{"formula": "NbSb2", "sg": "#12", "case": "-1.2% biaxial strain in the (010) plane", "xc": "r²SCAN", "average volume per atom [Å^3/atom]": 23, "measured": "unstrained NbSb2 (C2/m): volume 22.35 Å³/atom (diffraction)"}
{"formula": "InGa2AlO6", "sg": "Cm", "case": "at 6 GPa", "xc": "MACE-MPA-0+D3(BJ) (machine-learned potential)", "average volume per atom [Å^3/atom]": 10}
{"formula": "ZnSiP2", "sg": "#156", "xc": "PBEsol", "average volume per atom [Å^3/atom]": 19}
{"formula": "SrMgHfTiO6", "sg": "#216", "xc": "PBEsol+U", "average volume per atom [Å^3/atom]": 12}
{"formula": "CdZnSeTe", "sg": "R3m", "xc": "PBEsol", "average volume per atom [Å^3/atom]": 28}
{"formula": "CuNiF4", "sg": "#65", "case": "-1.5% uniaxial strain along [100]", "xc": "PET-OMat-S (machine-learned potential)", "remark": "doubtful: it relaxed to a cell whose proportions differ from the given one's by over 8%", "average volume per atom [Å^3/atom]": 11}
{"formula": "InBN2", "sg": "#187", "xc": "r²SCAN", "average volume per atom [Å^3/atom]": 12}
{"formula": "Ga3Sb2As", "sg": "#156", "case": "-0.75% biaxial strain in the (0001) plane", "xc": "PBEsol", "average volume per atom [Å^3/atom]": 26}
{"formula": "cubic double perovskite MgSr2TeO6", "sg": "#225", "xc": "TPSS", "average volume per atom [Å^3/atom]": 13}
{"formula": "In3AlP4", "sg": "#215", "case": "+1.2% biaxial strain in the (001) plane", "xc": "PBE", "average volume per atom [Å^3/atom]": 25}
{"formula": "SrHfNi2Sb2", "sg": "#160", "case": "-2% uniaxial strain along [1-100]", "xc": "PBEsol", "average volume per atom [Å^3/atom]": 21}
{"formula": "cubic Rb3Bi", "xc": "PBEsol", "average volume per atom [Å^3/atom]": 44}
{"formula": "Cu2Cd3P10", "sg": "#160", "case": "+0.5% uniaxial strain along [1-100]", "xc": "PBEsol", "average volume per atom [Å^3/atom]": 19}
{"formula": "Ga3AlSb4", "sg": "#1", "case": "Cm order with 42% unlike pairs", "xc": "PET-OMAD-S (machine-learned potential)", "average volume per atom [Å^3/atom]": 29}
{"formula": "SiO2", "sg": "Fd-3m", "case": "-1.2% uniaxial strain along [001]", "xc": "Vashishta (force field)", "average volume per atom [Å^3/atom]": 17, "measured": "unstrained SiO2 (Fd-3m): volume 15.04 Å³/atom (diffraction)"}
{"formula": "AlB5N6", "sg": "Amm2", "xc": "GFN1-xTB (tight binding)", "remark": "doubtful: it relaxed to a cell whose proportions differ from the given one's by over 8%", "average volume per atom [Å^3/atom]": 11}
{"formula": "Sr3HfTiO7", "sg": "#107", "case": "-1% biaxial strain in the (110) plane", "xc": "PET-OMAD-S (machine-learned potential)", "average volume per atom [Å^3/atom]": 13}
{"formula": "As2O2BrI", "sg": "#99", "xc": "PBE+D3", "average volume per atom [Å^3/atom]": 20}
{"formula": "YPbPS", "sg": "#123", "case": "-3% biaxial strain in the (001) plane", "xc": "PW91", "average volume per atom [Å^3/atom]": 23}
{"formula": "W3MoS2Se6", "sg": "Pm", "case": "-1.5% uniaxial strain along [010]", "xc": "LDA", "average volume per atom [Å^3/atom]": 19}
{"formula": "Fe2AlO4 spinel", "sg": "Fd-3m", "xc": "PBE", "average volume per atom [Å^3/atom]": 10}
{"formula": "EuGe2-type CaSi2", "sg": "#164", "case": "-1.5% biaxial strain in the (11-20) plane", "xc": "LDA", "average volume per atom [Å^3/atom]": 20, "measured": "unstrained CaSi2 (P-3m1): volume 22.25 Å³/atom (diffraction)"}
{"formula": "CuZn2AlS4", "sg": "I-42m", "xc": "PBEsol", "average volume per atom [Å^3/atom]": 19}
{"formula": "CuZnS2", "sg": "C2/m", "xc": "PET-OMAD-S (machine-learned potential)", "average volume per atom [Å^3/atom]": 16}
{"formula": "IrCu2Al", "sg": "#160", "case": "at 7.5 GPa", "xc": "PET-OMAD-S (machine-learned potential)", "average volume per atom [Å^3/atom]": 12}
{"formula": "Cd2HgS2Se", "sg": "#156", "xc": "PET-OMAD-S (machine-learned potential)", "average volume per atom [Å^3/atom]": 26}
{"formula": "Mn5NiO8", "sg": "#166", "xc": "MACE-MPA-0 (machine-learned potential)", "remark": "not the ground state", "average volume per atom [Å^3/atom]": 11}
{"formula": "Pt7PdGeSi7", "sg": "#6", "case": "+1.5% uniaxial strain along [001]", "xc": "r²SCAN", "average volume per atom [Å^3/atom]": 15}
{"formula": "W4Ag3", "sg": "#42", "case": "-1.5% uniaxial strain along [001]", "xc": "r²SCAN", "average volume per atom [Å^3/atom]": 16}
{"formula": "Ta3VS10", "sg": "#81", "xc": "PBE", "remark": "doubtful: it relaxed to a cell whose proportions differ from the given one's by over 8%", "average volume per atom [Å^3/atom]": 24}
{"formula": "MnO2", "sg": "#87", "case": "spins alternating (001) planes", "xc": "r²SCAN", "average volume per atom [Å^3/atom]": 11, "measured": "MnO2 (I4/m): volume 11.43 Å³/atom (diffraction)"}
{"formula": "TaWSe3Te", "sg": "#156", "case": "+1% uniaxial strain along [1-100]", "xc": "rev-vdW-DF2", "average volume per atom [Å^3/atom]": 23}